## Ir2NbVO8 (space group Pmmm)
HSE results
highest spin moment of any atom: 1.176 Bohr magnetons

## MnAl2 (space group P4/mmm), parallel spins
DFT-LDA results
remark: doubtful
highest spin moment of any atom: 0.611 Bohr magnetons

## Mn2CoInN (space group P4/mmm), (001)-plane biaxial strain: +2%
sX-LDA results
highest spin moment of any atom: 4.210 Bohr magnetons

## NiIn2O4 (space group Imma)
LDA+U results
highest spin moment of any atom: 1.762 Bohr magnetons

## CuS2O7 (space group P-1), under 9 GPa
r²SCAN results
highest spin moment of any atom: 0.752 Bohr magnetons

## MnN2Se2 (space group P-3m1), (0001)-plane biaxial strain: +1.5%
GGA-PBEsol results
highest spin moment of any atom: 3.046 Bohr magnetons

## MgCoZn2O6 (space group R3), at 5 GPa
WC results
highest spin moment of any atom: 1.135 Bohr magnetons

## RbCrS2O8 (space group P-3)
mBJ results
highest spin moment of any atom: 2.734 Bohr magnetons

## La3FeAl2O9 (space group Cmmm), +1.6% [010] uniaxial strain
AM05+U results
highest spin moment of any atom: 4.310 Bohr magnetons

## MnS6F2 (space group C2/m), magnetic ordering: ferromagnetic
r²SCAN results
highest spin moment of any atom: 4.456 Bohr magnetons

## BaFeS2O8 (space group P-3m1), -1.5% [0001] uniaxial strain
r²SCAN results
highest spin moment of any atom: 3.593 Bohr magnetons
E_strained − E_unstrained: 0.606 meV/atom
uniaxial stress (tension positive): -0.897 GPa

## KTlInTiCl6 (space group R3), (11-20)-plane biaxial strain: +2%
r²SCAN results
highest spin moment of any atom: 0.871 Bohr magnetons
E_strained − E_unstrained: -0.013 meV/atom
avg. in-plane stress (+ = tension): 0.290 GPa

## FeGe2F6 (space group P-1)
HSE results
highest spin moment of any atom: 3.745 Bohr magnetons

## vanadium ditelluride (space group P63mc), under 0.5 GPa
r²SCAN+rVV10 results
remark: doubtful
highest spin moment of any atom: 1.582 Bohr magnetons

## Na2AuCoO4 (space group Pm), under 2 GPa
PBEsol+SOC results
highest spin moment of any atom: 1.482 Bohr magnetons
maximum absolute m_orb over all atomic sites: 0.143 Bohr magnetons

## CuSn3O4 (space group I4mm)
HSE06+D3(BJ) results
remark: not the ground state
highest spin moment of any atom: 0.723 Bohr magnetons

## FePd3 (space group Pmmn), spins parallel
SOGGA results
highest spin moment of any atom: 3.223 Bohr magnetons
expt.: FePd3 (Cu3Au type, Pm-3m): ordered moment = 2.72 μB (for Fe, ordered state)

## Cr3NbHf2N6 (space group P3m1)
HSE03 results
highest spin moment of any atom: 2.828 Bohr magnetons

## LaMn2SiN (space group Cmcm)
r²SCAN results
highest spin moment of any atom: 3.469 Bohr magnetons

## KNi4O5F (space group Cmmm)
PBE+U results
highest spin moment of any atom: 1.710 Bohr magnetons

## SrLaFe2O5 (space group P4/mmm)
HISS results
highest spin moment of any atom: 4.008 Bohr magnetons

## manganese sulfate (space group Cmcm), (001)-plane biaxial strain: -2.4%
HSEsol results
highest spin moment of any atom: 4.625 Bohr magnetons
expt.: MnSO4 (Cmcm): ordered moment = 4.8 μB (for Mn, at 4.2 K, by neutron diffraction, on a polycrystal)

## C14H10Br4FeS9 (space group P-1), under 2 GPa
rVV10 results
highest spin moment of any atom: 3.614 Bohr magnetons

## Mn2PbAl (space group P4/mmm)
optB86b-vdW results
remark: doubtful: the cells may differ in a second way, such as a distortion that only some of them made, so their differences needn't come from the stated change
highest spin moment of any atom: 2.940 Bohr magnetons